{"compound": "CuCNTe", "space_group": "R3m, No. 160", "method": "PBEsol", "bulk modulus [GPa]": 42}
{"compound": "β-Si3N4", "space_group": "P63/m", "system": "+1.5% biaxial strain in the (0001) plane", "method": "PBEsol", "computed band gap [eV]": 4.24, "experiment": "unstrained Si3N4 (amorphous): band gap = 5.0 eV (stoichiometric)"}
{"compound": "B19 MoIr", "space_group": "Pmma, No. 51", "system": "+2% (001) biaxial strain, out-of-plane dimension fixed", "method": "PBEsol", "mean distance to the nearest neighbour [Å]": 2.748, "shortest distance from Ir to its first shell of neighbours [Å]": 2.748, "longest distance from Ir to its first shell of neighbours [Å]": 2.809}
{"compound": "hcp Hf", "space_group": "P63/mmc", "system": "+1% biaxial strain in the (10-10) plane", "method": "r²SCAN", "density of states within about 0.2 eV of the Fermi level [states/eV per atom]": 0.683, "mean Fermi velocity [10⁵ m/s]": 4.492, "Drude plasma energy (mean over directions) [eV]": 4.196, "resistivity times mean free path, ρλ (mean over directions) [10⁻¹⁶ Ω m²]": 14.43, "energy relative to the unstrained cell [meV/atom]": 2.919, "mean in-plane stress, positive in tension [GPa]": 1.993}
{"compound": "V2MoO8", "space_group": "Cmm2, No. 35", "system": "-0.75% strain applied along the [010] axis", "method": "r²SCAN", "mean transverse strain [%]": 0.408}
{"compound": "SbSO", "space_group": "I4/mmm, No. 139", "method": "r²SCAN", "volume [Å³ per atom]": 17.5}
{"compound": "Rh5Cd", "space_group": "P4/mmm, No. 123", "method": "TASK", "density of states within about 0.2 eV of the Fermi level [states/eV per atom]": 1.232}
{"compound": "Cd2GaPN4", "space_group": "Pmn2_1, No. 31", "method": "SOGGA11-X", "computed band gap [eV]": 4.01}
{"compound": "Bi2O2Te", "space_group": "I4/mmm, No. 139", "system": "ε_biax = -0.8% in the (110) plane", "method": "HSE06", "volume [Å³ per atom]": 19.8}
{"compound": "SnCd4Se5", "space_group": "I-4, No. 82", "system": "ε_biax = +3% in the (001) plane", "method": "B3LYP", "computed smallest direct gap [eV]": 2.472}
{"compound": "Rb2AcYS4", "space_group": "P2/m, No. 10", "method": "r2SCAN+SOC", "formation energy [eV per atom]": -2.17}
{"compound": "RuNi2Cu", "space_group": "P-6m2, No. 187", "system": "ε_biax = -0.5% in the (11-20) plane", "method": "PBEsol", "remark": "without LO-TO splitting", "highest zone-center phonon frequency [cm⁻¹]": 295}
{"compound": "AuCu3", "space_group": "I4/mmm", "method": "PET-MAD-S 1.6 (machine-learned potential)", "volume [Å³ per atom]": 13.1, "experiment": "AuCu3 (Pm-3m): volume = 13.08 Å³/atom (diffraction)"}
{"compound": "Hf4IrAg", "space_group": "P4/mmm", "method": "r²SCAN", "lattice constant a [Å]": 3.239, "lattice constant c [Å]": 11.24, "density [g/cm³]": 14.28, "mean distance to the nearest neighbour [Å]": 2.912, "mean distance from Ag to its 12 nearest neighbours [Å]": 3.078}
{"compound": "Zr2ZnSi", "space_group": "P4/mmm, No. 123", "method": "PBEsol", "lowest optical phonon at the zone centre (negative if imaginary) [cm⁻¹]": 104.7}
{"compound": "Pt2CoAl3", "space_group": "P4/mmm, No. 123", "method": "r2SCAN+SOC", "density of states within about 0.2 eV of the Fermi level [states/eV per atom]": 0.442}